DFT results

B2AsN [#115], +1% biaxial strain in the (001) plane | LDA (remark: without LO-TO splitting) | maximum zone-center phonon frequency (no LO-TO splitting) 840 cm-1
Y5Zn [#123] | HISS | theoretical band gap Eg 0.0 eV
Ti6FeRuRh4 [#139] | HSEsol | near-Fermi-level density of states (DOS, window half-width ≈ 0.4 eV) 0.454 states/eV per atom | excess enthalpy over a mechanical mixture of P4/mmm Ti3FeRh2 and P4/mmm Ti3RuRh2 3.448 meV atom⁻¹
Ga5Al3N7Sb [#156] | mBEEF | near-Fermi-level density of states (DOS, window half-width ≈ 0.4 eV) 0.068 states/eV per atom
Hg3ZnSe3Te [#160] | r²SCAN+D3(BJ)-ATM | formation energy per atom -0.3 eV/atom
WC [#63] | PET-MAD-S 1.6 (machine-learned potential) | lowest optical phonon frequency at Γ (imaginary shown as negative) 64.37 cm-1
rock-salt VC, +2.25% shear strain between [110] and [001] | r2SCAN (remark: without LO-TO splitting) | maximum zone-center phonon frequency (no LO-TO splitting) 533 cm-1
Au2SnGeBr6 [R-3] | PBEsol (remark: doubtful) | orientationally averaged electronic relative permittivity εr,∞ 7.612 | long-wavelength refractive index n∞ averaged over polarisation directions 2.759
Lu2PdAg [#123] | r2SCAN (remark: doubtful) | near-Fermi-level density of states (DOS, window half-width ≈ 0.2 eV) 0.536 states/eV per atom | average Fermi velocity 7.026 10⁵ m/s
CuAl5 [#12] | MACE-MPA-0 (machine-learned potential) | isotropic shear modulus μ (Hill approximation) 21.74 GPa | VRH-averaged elastic modulus E 60.00 GPa | Poisson's ratio (Voigt–Reuss–Hill average) 0.380 | longitudinal sound velocity vl (polycrystalline) 5.644 km/s | transverse sound velocity vt of the polycrystalline aggregate 2.481 km/s | Debye temperature ΘD from the average sound velocity 334.1 K
hexagonal LiO [P63/mmc], +2% biaxial strain in the (11-20) plane, other dimensions held | PBEsol (remark: without LO-TO splitting) | maximum zone-center phonon frequency (no LO-TO splitting) 815 cm-1 [observed: unstrained LiO (P63/mmc): highest zone-centre phonon 790 cm⁻¹ (powder, Raman)]
Ta10NbV [C2/m] | r²SCAN+rVV10 | near-Fermi-level density of states (DOS, window half-width ≈ 0.4 eV) 1.313 states/eV per atom